We ran r²SCAN+rVV10 on ThTe2 in R-3m and found that its cell volume per atom is 40.5 Å3/atom.
When KTl2YF6 in Fm-3m is calculated with r²SCAN, the ρ is 5.41 g/cc and the crystal binding energy relative to isolated atoms is 4.51 eV per atom.
When Eu2SiS4 in P21/m is calculated with r²SCAN, the formation energy from the elements is -1.73 eV per atom.
We ran r²SCAN on CsCu3Te2 in P-3m1 and found that its formation energy from the elements is -0.33 eV per atom.
We ran r²SCAN on La3C14 in C2/m and found that its cell volume per atom is 12.1 Å3/atom.
When AlTi3N5 in Cm is calculated with HSE06, the computed band gap is 1.39 eV.
We ran HSE06 on CsVF4 in P4/mmm and found that its maximum on-site magnetic moment is 1.51 μ_B, its μ_0M is 0.00 T and its lowest energy among non-FM spin configurations, referenced to FM is -10 meV per magnetic atom.
We ran r²SCAN on SrMn2NiP2 in P-3m1 and found that its formation energy from the elements is -0.69 eV per atom.
We ran r²SCAN on ScMnCo3Ni in R3m and found that its ρ is 7.20 g/cc, its formation energy ΔE_cp relative to the most competing phases is 3 meV per atom, its crystal binding energy relative to isolated atoms is 4.62 eV per atom and its density of states at the Fermi energy is 0.74 per eV per atom.
We ran r²SCAN+rVV10 on MnS2 in R-3m and found that its formation energy ΔE_cp relative to the most competing phases is 21 meV per atom.
When FeMo2O6 in P42/mnm is calculated with r²SCAN+U, the magnetization M is 0.22 μB per atom.
When NdMg3 in R-3m is calculated with PBE, the cell volume per atom is 26.6 Å3/atom. As measured, NdMg3 (Fm-3m) has a volume of 25.23 Å³/atom (diffraction).
We ran HSE06 on KLiS2O7 in C2 and found that its magnetization M is 0.00 μB per atom.
We ran HSE06 on Li3P7 in R3m and found that its computed direct gap E_g^dir is 2.87 eV.
We ran r²SCAN on BeVAsO6 in P1 and found that its cell volume per atom is 16.5 Å3/atom.
When Li6CdS4 in P-42m is calculated with r²SCANh, the formation energy from the elements is -1.36 eV per atom.